First-principles data

According to PBE0@PBE, Al2GeSiO7 (010) in Cm (slab thickness = 11.8 Å) has a computed smallest valence-to-conduction band gap at the same k-point of 5.690 eV.
At the HSE06@PBE level, ordered GaP0.5As0.25Sb0.25 in Cm shows a computed smallest valence-to-conduction band gap at the same k-point of 0.971 eV.
When Ga0.25Al0.75N (alloy, P63mc) is measured, the band gap is 5.2 eV (film, doped, 295 K, photoluminescence). According to HSE06@PBE, ordered Ga0.25Al0.75N (010) in Cm (slab thickness = 6.3 Å) has a computed smallest valence-to-conduction band gap at the same k-point of 3.819 eV.
At the LDA level, the (100) surface of cesium lead tribromide (CsPbBr3) in I4/mcm (slab thickness = 7.9 Å) shows a computed smallest valence-to-conduction band gap at the same k-point of 2.458 eV.
In experiments on PbS (Fm-3m), the smallest direct gap is 0.41 eV (rocksalt, 300 K, direct). According to HSEsol, galena (lead(II) sulfide) has a computed smallest valence-to-conduction band gap at the same k-point of 0.834 eV.
Experiment gives bulk LiNbO3 (R3c) a smallest direct gap of 4.3 eV (single crystal, 298 K, direct transition). According to HSE06@PBE, ferroelectric LN (11-20) (slab thickness = 7.7 Å) has a computed smallest valence-to-conduction band gap at the same k-point of 4.779 eV.
In the lab, bulk HfO2 (phase not stated) shows a smallest direct gap of 5.9 eV. According to PBE0@PBE, t-hafnia (100) (slab thickness = 5.4 Å) has a computed smallest valence-to-conduction band gap at the same k-point of 5.024 eV.
At the HSE06@PBE level, a two-dimensional (2D) nanosheet of BiSbSeTe2 in Pm (1L nanosheet) shows a computed smallest valence-to-conduction band gap at the same k-point of 1.246 eV.
Measurements on AlN (F-43m) find a smallest direct gap of 5.93 eV (film, spectroscopic ellipsometry). At the PBEsol level, the (110) surface of AlN in F-43m (6.2 Å film) shows a computed smallest valence-to-conduction band gap at the same k-point of 2.716 eV.
According to PBE+D3(BJ), W3S4Se2 in Cm has a computed smallest valence-to-conduction band gap at the same k-point of 1.333 eV.
Experimentally, bulk CsCl (Pm-3m) has a band gap of 8.3 eV. At the PBE level, beta-cesium chloride (001) (slab thickness = 6.9 Å) shows a computed smallest valence-to-conduction band gap at the same k-point of 4.660 eV.
According to HSE06@PBE, HfSiC2 in P3m1 has a computed smallest valence-to-conduction band gap at the same k-point of 2.073 eV.